crystal	space group	case	theory	remark	result	observed
In6PAs5	R3	Sn substituting for As (site 2 of 3), 1 in 20	LDA	doubtful: it includes the strain energy of another functional's geometry	ΔE_sub 1.34 eV	-
MgGa2Al2 (100)	I4/mmm	film 8.2 angstroms in thickness	PBEsol+D3	doubtful	density of electronic states g(E) within roughly 0.2 eV on either side of the Fermi level 0.368 states/eV per atom	-
hexagonal FeGe	P6/mmm	-	v2-sregTM	-	net magnetization 0.70 μB per atom	FeGe (P213): net moment 0.5 μB/atom (on a bulk sample)
Ti3TaCoAl5	P4mm	(110) surface, 5.9 Å film	PBEsol	-	calculated E_gap 0.00 eV	-
ScAgGe	P-6m2	(11-20) surface, 6.5 Å film	HSE06	doubtful: it includes the strain energy of another functional's geometry	surface formation energy 1.26 J m⁻²	-
HfZr3STe7	P3m1	Y_Hf center, 1 of 4 replaced	r2SCAN+D3(BJ)	-	density of electronic states g(E) within roughly 0.4 eV on either side of the Fermi level 0.196 states/eV per atom	-
SiGe	R3	Mg_Si center (site 3 of 4), 1 of 24 replaced	AM05	doubtful: it includes the strain energy of another functional's geometry	ΔE_sub 1.58 eV	-
AlB2P2As	Cmc21	neutral As vacancy, 72-atom cell, from the pure elements	SCAN+rVV10	doubtful: it includes the strain energy of another functional's geometry	E_f 3.40 eV	-
Ta4MoS3Se7	Cm	Sb_S center (site 1 of 3), 1 of 9 replaced	rVV10	-	ΔE_sub 2.57 eV	-
MgMnRh2	P4/mmm	Cr_Mn center, 1 of 8 replaced	PBEsol	-	lattice parameter along the a axis 4.286 Å; c 2.987 Å; doped-site bond distance d_avg, averaged over the 8 nearest neighbours 2.603 Å; change in average atomic volume 0.092 %	-
BaPb2PdO4	I4/mmm	-	HSE06	doubtful: it includes the strain energy of another functional's geometry	mixing enthalpy with respect to I4/mmm Ba3PdO4 and I4/mmm Pb3PdO4 56.57 meV atom⁻¹	-
Ta8V3Mo	I4mm	-	PBEsol	-	V/N 16.3 Å³/atom	-